DFT results

Crystal; Symmetry; System; Method; Result; experimental value
MgZnTe2; P3m1; -; r2SCAN meta-GGA; "lattice constant a 4.431 Å; lattice constant c 7.324 Å; density 4.599 g/cm³; mean distance to the nearest neighbour 2.690 Å"; -
In3AlPAs3; R3m; [1-100] axis strained uniaxially by -1.5%; HSE06 hybrid DFT; "lattice constant a 4.164 Å; lattice constant c 41.37 Å; density 4.980 g/cm³; mean distance to the nearest neighbour 2.533 Å; shortest distance from In to its first shell of neighbours 2.550 Å; longest distance from In to its first shell of neighbours 2.649 Å"; -
alpha-PtO2; P63mc; -; r2SCAN+D3(BJ); "lattice constant a 3.128 Å; lattice constant c 8.308 Å; density 10.71 g/cm³; mean distance to the nearest neighbour 2.034 Å; shortest distance from Pt to its first shell of neighbours 2.034 Å; longest distance from Pt to its first shell of neighbours 2.035 Å"; "a = 3.1, c = 8.32 Å (powder); PtO2 (phase not stated): density 10200 kg/m³ (298 K)"
S; Cmme; -; rev-vdW-DF2; "lattice constant a 3.891 Å; lattice constant b 9.684 Å; lattice constant c 5.123 Å; density 2.207 g/cm³; mean distance to the nearest neighbour 1.902 Å"; S (S8 molecular solid, Fddd): density 2.07 g/cm³ (298 K)
InGaSSe; R3m; -; r2SCAN+D3(BJ); "lattice constant a 3.798 Å; lattice constant c 48.67 Å; density 4.845 g/cm³; mean distance to the nearest neighbour 2.492 Å"; -
Hf2Ti2Al3; P6/mmm; -; r2SCAN meta-GGA; "lattice constant a 5.248 Å; lattice constant c 5.154 Å; density 7.207 g/cm³; mean distance to the nearest neighbour 2.665 Å; mean distance from Ti to its nearest neighbour 2.403 Å"; -
Sn2S2SeTe; P3m1; +0.5% uniaxial strain along [1-100]; r2SCAN+D3(BJ); "lattice constant a 3.815 Å; lattice constant c 12.42 Å; density 5.411 g/cm³; mean distance to the nearest neighbour 2.675 Å; shortest distance from Sn to its first shell of neighbours 2.612 Å; longest distance from Sn to its first shell of neighbours 2.895 Å"; -
In2Ga4PAs5; Pmm2; -; HSE06 hybrid DFT; "lattice constant a 4.087 Å; lattice constant b 12.26 Å; lattice constant c 5.802 Å; density 5.223 g/cm³; mean distance to the nearest neighbour 2.458 Å; shortest distance from Ga to its first shell of neighbours 2.376 Å"; -